Calculated properties

We ran DFT (PBEsol) on Rb₂Ba₂BiSb [P4̄m2, No. 115] and found that its average volume per atom is 48.4 Å^3/atom.
When SrCu₂O₂ [I4₁/amd, No. 141] (+1.6% uniaxial strain along [110]) is calculated with r²SCAN+D4, the average volume per atom is 14.5 Å^3/atom.
When Sn₂PtS₃Se₃ [Cm, No. 8] (+1% biaxial strain in the (001) plane) is calculated with r²SCAN+rVV10, the average volume per atom is 23.4 Å^3/atom.
We ran DFT (r2SCAN) on BaAg₂SnS₄ [I222, No. 23] and found that its average volume per atom is 25.4 Å^3/atom. In experiments on BaAg2SnS4 (I222), the volume is 24.78 Å³/atom (diffraction).
When lead metasilicate [Pm3̄m, No. 221] is calculated with DFT (PBEsol), the average volume per atom is 10.2 Å^3/atom. In experiments on PbSiO3 (P2/c), the volume is 14.79 Å³/atom (diffraction).
We ran r²SCAN+rVV10 on B₄P₃N [Imm2, No. 44] (+1% biaxial strain in the (010) plane) and found that its average volume per atom is 15.0 Å^3/atom.
We ran DFT (PBEsol) on TiO2 [Pna21] (-2% uniaxial strain along [010]) and found that its average volume per atom is 24.0 Å^3/atom. Experimentally, unstrained TiO2 (P42/mnm) has a volume of 10.41 Å³/atom (diffraction).
When ZnInNO [Pmc2₁, No. 26] is calculated with DFT (r2SCAN), the average volume per atom is 13.9 Å^3/atom.
When InGaBP₃ [Cm, No. 8] is calculated with DFT (r2SCAN), the average volume per atom is 18.6 Å^3/atom.
We ran DFT (PBEsol) on Co₄Mn₃Fe [Im3̄m, No. 229] and found that its average volume per atom is 11.1 Å^3/atom.
When thiogallate-type cadmium aluminum selenide is calculated with LAK, the average volume per atom is 27.1 Å^3/atom. Measurements on it find a volume of 25.20 Å³/atom (diffraction).
We ran vdW-DF3-opt1 on Hf2GaBi3 [P-4m2] (at 3 GPa) and found that its average volume per atom is 22.9 Å^3/atom.
We ran rVV10 on MgFePt₂ [P4/mmm, No. 123] (-0.5% biaxial strain in the (001) plane) and found that its average volume per atom is 15.2 Å^3/atom.
We ran rVV10 on Sr2AgSb [R-3m] and found that its average volume per atom is 31.8 Å^3/atom.
When Sr₂RhZn [Amm2, No. 38] is calculated with vdW-DF2, the average volume per atom is 30.0 Å^3/atom.
When chalcopyrite magnesium silicon nitride (at 5 GPa) is calculated with PET-MAD-S 1.6+D3(BJ) (machine-learned potential), the average volume per atom is 10.2 Å^3/atom.